Formula	Space group	Case	observed	Functional	Remark	Highest Γ-point phonon frequency [cm⁻¹]
AlIn3P2AsSb	P1	+2% uniaxial strain along [010]	-	HSE06	without LO-TO splitting	404
CdZrZn₂	P4/mmm	cell parameters taken from MgZrZn₂	-	GGA-PBEsol	without LO-TO splitting	199
AgCuAl₂O₄	P-6m2	-3.6% isotropic strain within the (0001) plane	-	GGA-PBEsol	without LO-TO splitting	855
O	Cmcm	-	-	r²SCAN+D3(BJ)	without LO-TO splitting	1625
Mg₂V₂Zr	I4/mmm	-	-	PET-OMAD-S (machine-learned potential)	not the ground state; without LO-TO splitting	252
Mg₂Zn₃CdS₂Se₄	P1	-4.5% isotropic strain within the (100) plane	-	GGA-PBEsol	without LO-TO splitting	382
VBiO₅	C2/c	-	-	r²SCAN	without LO-TO splitting	901
corundum-type V₂O₃	-	-	-	r²SCAN	without LO-TO splitting	570
SrCa₂O₃	P-3m1	under an applied pressure of 2 GPa	-	r²SCAN	without LO-TO splitting	514
PbHgS2	Pmc21	on the lattice of CdHgS2	-	PET-OMat-S (machine-learned potential)	without LO-TO splitting	275
As₂O₃	P31c	under an applied pressure of 7.5 GPa	As2O3 (P21/c) at ambient pressure: highest zone-centre phonon = 814 cm⁻¹ (Raman)	r²SCAN	without LO-TO splitting	764
FeNbF₆	Fm-3m	-0.5% isotropic strain within the (001) plane	-	r²SCAN	doubtful: the run may have ended in a false, metastable or unconverged electronic or spin state; without LO-TO splitting	569